Simulation summary

orthorhombic GaAlPAs (No. 25) (pressurized to 6 GPa) was studied in DFT-PBEsol, where its lattice constant a equals 3.846 Å, its lattice constant b equals 3.850 Å, its lattice constant c equals 5.437 Å, its density equals 4.179 g/cm³, its mean distance to the nearest neighbour equals 2.341 Å and its shortest distance from Ga to its first shell of neighbours equals 2.326 Å. hexagonal krypton (No. 194) was studied in HSE06+D3, where its lattice constant a equals 4.284 Å, its lattice constant c equals 6.997 Å, its density equals 2.502 g/cm³, its mean distance to the nearest neighbour equals 4.284 Å and its shortest distance from Kr to another atom equals 4.284 Å. As measured, Kr (P63/mmc) has a = 4 Å (film, 26 K). As measured, Kr (solid, Fm-3m) has a density of 2.8 g/cm³. tetragonal UCu2Si2 (No. 139) was studied in DFT-PBEsol, where its lattice constant a equals 3.900 Å, its lattice constant c equals 9.941 Å, its density equals 9.253 g/cm³ and its mean distance to the nearest neighbour equals 2.472 Å. As measured, UCu2Si2 (I4/mmm) has a = 3.981, c = 9.939 Å (polycrystal, X-ray powder diffraction). Within DFT-HSE06, SnBi4S7 (Cm) (-4.5% uniaxial strain along [100]) is found to have a lattice constant a of 13.20 Å, a lattice constant b of 4.034 Å, a lattice constant c of 12.06 Å, a density of 6.265 g/cm³, a mean distance to the nearest neighbour of 2.719 Å and a shortest distance from S to its first shell of neighbours of 2.607 Å. Sn3Si (Imm2) (at 1 GPa) was studied in DFT-r2SCAN, where its lattice constant a equals 4.405 Å, its lattice constant b equals 14.49 Å, its lattice constant c equals 7.633 Å, its density equals 5.239 g/cm³, its mean distance to the nearest neighbour equals 2.616 Å and its shortest distance from Sn to its first shell of neighbours equals 2.627 Å. hexagonal silicon pyrophosphate (No. 176) (ε_biax = +2% in the (0001) plane) was studied in DFT-PBEsol, where its lattice constant a equals 4.834 Å, its lattice constant c equals 11.99 Å, its density equals 2.766 g/cm³, its mean distance to the nearest neighbour equals 1.552 Å, its shortest distance from P to its first shell of neighbours equals 1.522 Å and its longest distance from P to its first shell of neighbours equals 1.569 Å. In experiments on unstrained SiP2O7 (AIII, monoclinic, P21/c), the density is 3.046 g/cm³ (single crystal, X-ray density, X-ray diffraction). Within DFT-r2SCAN, trigonal Ti3SbO2 (No. 164) is found to have a lattice constant a of 3.082 Å, a lattice constant c of 9.371 Å, a density of 6.404 g/cm³, a mean distance to the nearest neighbour of 2.264 Å, a shortest distance from O to its first shell of neighbours of 2.115 Å and a longest distance from O to its first shell of neighbours of 2.159 Å. Within DFT-r2SCAN, orthorhombic K2CuC2O6 (No. 43) (pressurized to 3 GPa) is found to have a lattice constant a of 11.05 Å, a lattice constant b of 17.83 Å, a lattice constant c of 5.752 Å, a density of 3.068 g/cm³, a mean distance to the nearest neighbour of 1.579 Å and a shortest distance from O to its first shell of neighbours of 1.253 Å. Experimentally, K2CuC2O6 (Fdd2) at ambient pressure has a density of 2.79 g/cm³ (single crystal). Experimentally, K2CuC2O6 (Fdd2) has a = 11.425, b = 17.658, c = 6.154 Å (diffraction, on the paper's own axes). Within DFT-r2SCAN, trigonal Ti2Si2MoC5 (No. 156) is found to have a lattice constant a of 3.189 Å, a lattice constant c of 13.60 Å, a density of 4.270 g/cm³ and a mean distance to the nearest neighbour of 1.944 Å. Bi3InS6 (R3m) was studied in r2SCAN+D3(BJ), where its lattice constant a equals 3.957 Å, its lattice constant c equals 55.51 Å, its density equals 6.182 g/cm³ and its mean distance to the nearest neighbour equals 2.717 Å. Cr3B4 (Immm) was studied in DFT-r2SCAN, where its lattice constant a equals 2.901 Å, its lattice constant b equals 2.927 Å, its lattice constant c equals 12.98 Å, its density equals 6.003 g/cm³, its mean distance to the nearest neighbour equals 1.919 Å and its shortest distance from Cr to its first shell of neighbours equals 2.124 Å. Experiment gives Cr3B4 (Immm) a = 2.952, b = 2.986, c = 13.02 Å (diffraction, on the paper's own axes) and a density of 5.76 g/cm³ (theoretical density). Within DFT-HSE06, GaAl4N2P3 (I-4m2) (+0.5% uniaxial strain along [001]) is found to have a lattice constant a of 3.572 Å, a lattice constant c of 24.67 Å, a density of 3.151 g/cm³, a mean distance to the nearest neighbour of 2.121 Å, a shortest distance from N to its first shell of neighbours of 2.002 Å and a longest distance from N to its first shell of neighbours of 2.007 Å. monoclinic SbAs3Te6 (No. 11) (ε_biax = +1.2% in the (001) plane) was studied in DFT-HSE06, where its lattice constant a equals 12.02 Å, its lattice constant b equals 4.121 Å, its lattice constant c equals 13.60 Å, its density equals 5.703 g/cm³, its mean distance to the nearest neighbour equals 2.717 Å and its shortest distance from Te to its first shell of neighbours equals 2.598 Å. monoclinic Fe2Pd4SeS3 (No. 8) was studied in DFT-r2SCAN, where its lattice constant a equals 11.62 Å, its lattice constant b equals 5.020 Å, its lattice constant c equals 5.763 Å, its density equals 8.056 g/cm³, its mean distance to the nearest neighbour equals 2.263 Å and its β of the conventional cell equals 119.1 °. Within DFT-r2SCAN, tetragonal Sc3Ru2Ga (No. 123) (ε_biax = -2% in the (001) plane) is found to have a lattice constant a of 3.194 Å, a lattice constant c of 9.872 Å, a density of 6.707 g/cm³, a mean distance to the nearest neighbour of 2.751 Å, a shortest distance from Sc to its first shell of neighbours of 2.705 Å and a longest distance from Sc to its first shell of neighbours of 3.634 Å. Within DFT-PBEsol, monoclinic Sn7S2Se2Te3 (No. 12) is found to have a lattice constant a of 18.75 Å, a lattice constant b of 4.267 Å, a lattice constant c of 10.35 Å, a density of 6.192 g/cm³, a mean distance to the nearest neighbour of 2.934 Å and a β of the conventional cell of 111.6 °.